Simulation summary

BiHf₂SbTi₂ (I4mm, tetragonal) by DFT-r2SCAN -> density of states within about 0.4 eV of the Fermi energy 0.653 states/eV per atom
CoFeScZr (P4mm, tetragonal) by r²SCAN+rVV10 -> density of states within about 0.4 eV of the Fermi energy 0.426 states/eV per atom
AlCNb₂ (Cm, monoclinic) by DFT (LDA) -> density of states within about 0.4 eV of the Fermi energy 0.355 states/eV per atom
GaMn₂V (P4/mmm, tetragonal) by DFT-PBEsol (remark: doubtful) -> density of states within about 0.4 eV of the Fermi energy 0.622 states/eV per atom, spin polarization near the Fermi level -58.22 %, maximum zone-centre vibrational frequency of the computational cell 341.3 1/cm, highest spin moment of any atom 1.452 Bohr magnetons; vs observed: GaMn2V (Fm-3m): ordered moment -1.28 μB (for Mn, 295 K, neutron diffraction at room temperature)
Ag₂Cu₂MgSc (Imm2, orthorhombic) by r²SCAN+D3(BJ)-ATM+SOC -> density of states within about 0.4 eV of the Fermi energy 0.491 states/eV per atom, mixing energy relative to MgScCu₄ and MgScAg₄ in the F-43m structure 44.22 meV/atom
BaPtAs (P-6m2) by OFR2 -> density of states within about 0.4 eV of the Fermi energy 0.655 states/eV per atom
D022 VAl3 (I4/mmm) by DFT-r2SCAN -> density of states within about 0.4 eV of the Fermi energy 0.242 states/eV per atom
MnPdSi₂Sr (F222, orthorhombic) by optB86b-vdW -> density of states within about 0.4 eV of the Fermi energy 0.700 states/eV per atom, spin polarization near the Fermi level -5.30 %, highest spin moment of any atom 2.553 Bohr magnetons
Al₄NbZr (P6/mmm, hexagonal) by DFT-HSE06 -> density of states within about 0.4 eV of the Fermi energy 0.663 states/eV per atom, maximum zone-centre vibrational frequency of the computational cell 399.8 1/cm
Al₄Nb₃Ti₃W₂ (I4/mmm, tetragonal) by optB86b-vdW -> density of states within about 0.4 eV of the Fermi energy 0.778 states/eV per atom
Ge₄Hf₃NbTa₄ (Amm2, orthorhombic) by rev-vdW-DF2 -> density of states within about 0.4 eV of the Fermi energy 0.424 states/eV per atom
Fe3GaGe2 (Cmmm) by HISS -> density of states within about 0.4 eV of the Fermi energy 0.306 states/eV per atom, spin polarization near the Fermi level -2.71 %, highest spin moment of any atom 2.900 Bohr magnetons